## BaSc2Te4 [Pnma]
r2SCAN results
formation energy: -1.7 eV/atom

## Ba2La2TiNb2O12 [R-3]
r2SCAN results
density: 6.25 g/cm³
energy above competing phases: 7 meV/atom
cohesive energy: 6.73 eV/atom

## CaLaNd2Te4 [P4/mmm]
r2SCAN, from the optical spectrum results
plasma energy of the free electrons: 4.64 eV

## Sc4C3 [I-43d]
derived from AMSET without the carriers' screening of phonons (r2SCAN's bands fitted to HSE06's, with spin-orbit coupling), and from the phonons' Boltzmann equation (r2SCAN) results
peak figure of merit with electrons at 600 K for the lattice scaled from 300 K: 0.18

## Sn3W2O9(12-30) slab [P63/m]
r2SCAN results
surface energy: 0.4 J/m2

## HfTe2O8 [P21]
r2SCAN+rVV10 results
bulk modulus: 126 GPa

## Bi4Ti3O12 (bismuth titanate) [Aea2]
HSE06 results
calculated band gap: 3.9 eV
expt.: band gap 3.33 eV (orthorhombic layered perovskite (Aurivillius), powder, UV-vis diffuse reflectance spectroscopy)

## Ta2Co13Ni8B6 [Fm-3m], double counting: fixed, bands: r2scan, kelvin: 600
r2SCAN+DMFT at 600 K with a fixed double counting, paramagnetic, with an assumed rate for phonons results
resistivity at 600 K by DMFT: 95 μΩ cm

## Sc2Nb2InC3 [P63/mmc], (0001) surface
PBEsol results
surface energy: 1.3 J/m2

## B2AsP [P-4m2], temperature: 300
r2SCAN+rVV10 results
lattice thermal conductivity in its best direction at 300 K by the Boltzmann equation in r2SCAN: 450.31 W/(m K)
mean lattice thermal conductivity with one isotope of each element at 300 K by the Boltzmann equation in r2SCAN: 447.75 W/(m K)
share of the heat-carrying phonons' scattering that is by four-phonon collisions at 300 K by the Boltzmann equation in r2SCAN: 4.5 %
free path beyond which half of the heat is carried at 300 K by the Boltzmann equation in r2SCAN: 742.7 nm
lattice thermal conductivity along a at 300 K by the Boltzmann equation in r2SCAN: 450.31 W/(m K)
lattice thermal conductivity along b at 300 K by the Boltzmann equation in r2SCAN: 450.31 W/(m K)

## CsSbTe(111) slab [P21/m]
PBEsol results
work function: 3.5 eV

## HfVO4 [P21/c]
r2SCAN+U results
volume: 11 Å³/atom